{"formula": "Y₂O₃", "sg": "P6/mmm", "case": "started as P-62m", "xc": "DFT-PBE", "volume [Å³/atom]": 18.7, "measured": "Y2O3 (Ia-3): volume = 14.89 Å³/atom (diffraction)"}
{"formula": "β-Si₃N₄", "case": "started as P63", "xc": "PET-MAD-S 1.6 (machine-learned potential)", "energy relative to the I-43d structure [meV/atom]": -93.16}
{"formula": "CdHgZnTe3", "sg": "Imm2", "xc": "Stillinger-Weber (force field)", "volume [Å³/atom]": 31.9}
{"formula": "arsenopyrite-type RuSbS", "case": "+1.5% uniaxial strain along [010], other dimensions held", "xc": "DFT-PBE", "hole mass (harmonic mean over directions) [m_e]": 0.612}
{"formula": "LaH2F", "sg": "P6/mmm", "xc": "SevenNet-0 (machine-learned potential)", "remark": "without LO-TO splitting", "highest zone-center phonon [cm-1]": 1177}
{"formula": "GeSi₃O₈", "sg": "C2/m", "xc": "DFT-PBEsol", "lattice constant a [Å]": 8.487, "lattice constant b [Å]": 5.474, "lattice constant c [Å]": 4.255, "density [g/cm³]": 4.786, "mean distance to the nearest neighbour [Å]": 1.780, "β of the conventional cell [°]": 90.44}
{"formula": "Ti₂ZrBa₃O₉", "sg": "Amm2", "xc": "r2SCAN+D3(BJ)-ATM", "remark": "doubtful", "hole mass (harmonic mean over directions) [m_e]": 1.431}
{"formula": "CrVTi₄C₄", "sg": "C2/m", "xc": "DFT (LDA)", "density of states within about 0.2 eV of the Fermi level [states/eV per atom]": 0.570}
{"formula": "ZnHg₇Se₃Te₅", "sg": "R3m", "xc": "DFT-PBEsol", "lattice constant a [Å]": 4.473, "lattice constant c [Å]": 87.64, "density [g/cm³]": 7.691, "mean distance to the nearest neighbour [Å]": 2.703, "shortest distance from Zn to its first shell of neighbours [Å]": 2.635, "longest distance from Zn to its first shell of neighbours [Å]": 2.692}
{"formula": "Bi₃Tl₂Pt₄Br₃", "case": "two-dimensional (2D) nanosheet", "xc": "vdW-DF-cx", "calculated smallest direct gap [eV]": 1.293}
{"formula": "LiSbTe2", "sg": "P-3m1", "xc": "vdW-DF-cx", "lowest optical phonon at the zone centre (negative if imaginary) [cm⁻¹]": 68.32}
{"formula": "Ga₃InSe₂S₂", "sg": "P3m1", "case": "+2% biaxial strain in the (0001) plane", "xc": "r2SCAN+D4", "calculated band gap [eV]": 0.94}